{"compound": "orthorhombic ScCuSnS3(110) surface", "space_group": "No. 36", "system": "3.6 Å slab", "method": "HSE12", "calculated smallest direct gap [eV]": 2.952}
{"compound": "Ga2Al3P5", "space_group": "C2", "system": "(100) surface, 12.9 Å film", "method": "HSE03", "calculated smallest direct gap [eV]": 1.479}
{"compound": "rhombohedral KO3I(11-20) surface", "system": "12.3 Å slab", "method": "HSE06@PBE", "calculated smallest direct gap [eV]": 4.223, "measured": "bulk KO3I (P1): optical gap 4.02 eV (single crystal, 298 K, optical absorption edge)"}
{"compound": "monoclinic B3PAsSb(010) surface", "space_group": "No. 8", "system": "6.8 Å slab", "method": "MS1", "calculated smallest direct gap [eV]": 1.158}
{"compound": "orthorhombic InGa4P4Sb(100) surface", "space_group": "No. 44", "system": "6.0 Å slab", "method": "hybrid DFT (HSE06)", "calculated smallest direct gap [eV]": 1.274}
{"compound": "B3N2As", "space_group": "I-4m2", "method": "hybrid DFT (HSE06)", "calculated smallest direct gap [eV]": 2.001}
{"compound": "Lu2CAt2", "space_group": "P-3m1", "system": "sheet, 3 layers", "method": "HSE06+D3", "calculated smallest direct gap [eV]": 1.766}
{"compound": "rhombohedral Pb4SnS4Te(11-20) surface", "space_group": "No. 160", "system": "4.2 Å slab", "method": "HSE03", "calculated smallest direct gap [eV]": 1.772}
{"compound": "orthorhombic K2AuAgO4", "space_group": "No. 38", "method": "HSEsol", "calculated smallest direct gap [eV]": 2.827}
{"compound": "SrAg2GeS4", "space_group": "Pmn21", "method": "HSEsol", "calculated smallest direct gap [eV]": 2.555}
{"compound": "monoclinic BiAs3Se6(100) surface", "space_group": "No. 11", "system": "21.9 Å slab", "method": "DFT (r2SCAN)", "calculated smallest direct gap [eV]": 0.633}
{"compound": "tetragonal YTaO4(110) surface", "space_group": "No. 109", "system": "12.2 Å slab", "method": "HSEsol", "calculated smallest direct gap [eV]": 5.010, "measured": "bulk YTaO4 (C2/c): optical gap 5.0 eV (single crystal, absorption edge from Tauc plots of polarized transmittance)"}
{"compound": "Sr2SbBr", "system": "slab model of the (001) surface, ~10 Å thick ({100} of the parent cubic lattice), outermost Sb replaced by P", "method": "MS-B86bl", "calculated smallest direct gap [eV]": 1.459}
{"compound": "orthorhombic AuInTe2", "space_group": "No. 49", "method": "HISS", "calculated smallest direct gap [eV]": 1.858, "hole mass (harmonic mean over directions) [m_e]": 0.461}
{"compound": "tetragonal Mg2CdZn2S5(100) surface", "space_group": "No. 119", "system": "5.9 Å slab", "method": "N12", "calculated smallest direct gap [eV]": 2.488}
{"compound": "rhombohedral HgZn3S3Se(11-20) surface", "space_group": "No. 160", "system": "3.9 Å slab", "method": "hybrid DFT (HSE06)", "calculated smallest direct gap [eV]": 3.156}
{"compound": "trigonal CeH2P2O6", "space_group": "No. 164", "method": "r²SCAN+D3(BJ)", "calculated smallest direct gap [eV]": 1.689}
{"compound": "tetragonal Rb2NiH4", "space_group": "No. 139", "method": "DFT (r2SCAN)", "calculated smallest direct gap [eV]": 1.628}
{"compound": "monoclinic SrAuSbTe3(010) surface", "space_group": "No. 11", "system": "4.4 Å slab", "method": "mTASK", "calculated smallest direct gap [eV]": 1.365}
{"compound": "rhombohedral InGeTe3", "space_group": "No. 148", "system": "atomically thin sheet, N = 2 layers", "method": "HSEsol", "calculated smallest direct gap [eV]": 1.383}
{"compound": "SrSiAs2", "system": "slab model of the (110) surface, film thickness ~10 Å, plane indexed on the ordered lattice, Sb replacing the outermost As atoms", "method": "hybrid DFT (HSE06)", "calculated smallest direct gap [eV]": 1.702}
{"compound": "orthorhombic SrAu2SnS4(100) surface", "space_group": "No. 23", "system": "16.2 Å slab", "method": "HSE03", "calculated smallest direct gap [eV]": 1.809}
{"compound": "orthorhombic HgZn4Te5(100) surface", "space_group": "No. 44", "system": "4.3 Å slab", "method": "DFT (r2SCAN)", "calculated smallest direct gap [eV]": 2.299}
{"compound": "monoclinic Ca3N2", "space_group": "No. 12", "method": "r²SCAN+rVV10", "calculated smallest direct gap [eV]": 1.994, "measured": "Ca3N2 (α, anti-bixbyite, Ia-3): band gap 1.55 eV"}
{"compound": "monoclinic W3Mo2S7Se3", "space_group": "No. 8", "system": "atomically thin sheet, N = 2 layers", "method": "r²SCAN+D3(BJ)", "calculated smallest direct gap [eV]": 1.291}
{"compound": "monoclinic Rb5Cl4I(100) surface", "space_group": "No. 12", "system": "13.7 Å slab", "method": "hybrid DFT (HSE06)", "calculated smallest direct gap [eV]": 4.152}
{"compound": "SrAgBiSe3", "space_group": "P21/m", "system": "(010) surface, 10.4 Å film", "method": "hybrid DFT (HSE06)", "calculated smallest direct gap [eV]": 2.171}
{"compound": "trigonal LiLuSTe(11-20) surface", "space_group": "No. 156", "system": "12.2 Å slab", "method": "AM05", "calculated smallest direct gap [eV]": 2.076}
{"compound": "rhombohedral InBiSe2(10-10) surface", "space_group": "No. 166", "system": "11.0 Å slab", "method": "hybrid DFT (HSE06)", "calculated smallest direct gap [eV]": 0.561}
{"compound": "monoclinic Cd2HgZn2S5(010) surface", "space_group": "No. 8", "system": "7.9 Å slab", "method": "HSEsol", "calculated smallest direct gap [eV]": 2.545}
{"compound": "zinc-blende BePo", "space_group": "No. 216", "method": "LAK", "calculated smallest direct gap [eV]": 2.155}
{"compound": "Zr2N2S", "space_group": "P-3m1", "system": "(11-20) surface, 5.4 Å film", "method": "DFT (r2SCAN)", "calculated smallest direct gap [eV]": 1.156}